Calculated properties

We ran DFT-PBE on β-MgPd$_3$ (Pm$\bar{3}$m, No. 221) and found that its density of states within about 0.2 eV of the Fermi level is 0.952 states/eV per atom, its mean Fermi velocity is 3.170 10⁵ m/s, its Drude plasma energy (mean over directions) is 5.796 eV and its resistivity times mean free path, ρλ (mean over directions) is 8.299 10⁻¹⁶ Ω m².

When rutile vanadium dioxide (ε$_{biax}$ = +2.4% in the (001) plane, all other strains zero) is calculated with WC, the density of states within about 0.2 eV of the Fermi level is 0.559 states/eV per atom, the spin polarisation near the Fermi level is 98.12 % and the largest spin moment on one atom is 1.056 μB.

We ran DFT-r2SCAN on Au2Bi2PNCl2 (R3m) (at 4.5 GPa) and found that its density of states within about 0.2 eV of the Fermi level is 0.273 states/eV per atom.

When YAl$_2$Si$_2$ (P$\bar{3}$m1, No. 164) (-1.2% uniaxial strain parallel to [1$\bar{1}$00]) is calculated with DFT-r2SCAN, the density of states within about 0.2 eV of the Fermi level is 0.310 states/eV per atom, the energy relative to the unstrained cell is 1.059 meV/atom and the uniaxial stress, positive in tension is -1.380 GPa.

We ran PBE+D3 on AgAs$_3$ (Pm$\bar{3}$m, No. 221) (remark: doubtful: the k-mesh, or the interpolation on it, may be too coarse) and found that its density of states within about 0.2 eV of the Fermi level is 0.591 states/eV per atom and its mean Fermi velocity is 6.791 10⁵ m/s.

We ran DFT (LDA) on platinum dialuminide (PtAl$_2$) (I4/mmm, No. 139) and found that its density of states within about 0.2 eV of the Fermi level is 0.234 states/eV per atom and its mean Fermi velocity is 9.673 10⁵ m/s.

We ran DFT-PBE on rock-salt niobium monocarbide and found that its density of states within about 0.2 eV of the Fermi level is 0.362 states/eV per atom and its mean Fermi velocity is 8.181 10⁵ m/s.

We ran PW91 on sodium (Na) (Im$\bar{3}$m, No. 229) (external pressure of 6 GPa) and found that its density of states within about 0.2 eV of the Fermi level is 0.364 states/eV per atom, its mean Fermi velocity is 11.92 10⁵ m/s, its Drude plasma energy (mean over directions) is 7.188 eV and its resistivity times mean free path, ρλ (mean over directions) is 10.97 10⁻¹⁶ Ω m². Experimentally, Na (Im-3m) at ambient pressure has a plasma energy of 5.7 eV (Drude fit to optical data).

When TaSi (Cmmm, No. 65) is calculated with DFT-PBE, the density of states within about 0.2 eV of the Fermi level is 0.404 states/eV per atom and the mean Fermi velocity is 8.378 10⁵ m/s.

We ran rVV10 on WPtSe$_4$ (P2/m, No. 10) and found that its density of states within about 0.2 eV of the Fermi level is 0.558 states/eV per atom.

We ran DFT-PBEsol on HfTi$_2$N$_3$ (P$\bar{3}$m1, No. 164) (-0.5% uniaxial strain parallel to [0001]) and found that its density of states within about 0.2 eV of the Fermi level is 0.345 states/eV per atom, its energy relative to the unstrained cell is 0.305 meV/atom and its uniaxial stress, positive in tension is -1.892 GPa.

We ran DFT-PBE on IrCo$_2$Ni (P4/mmm, No. 123) and found that its density of states within about 0.2 eV of the Fermi level is 1.532 states/eV per atom, its mean Fermi velocity is 2.548 10⁵ m/s, its spin polarisation near the Fermi level is -35.12 % and its largest spin moment on one atom is 1.545 μB.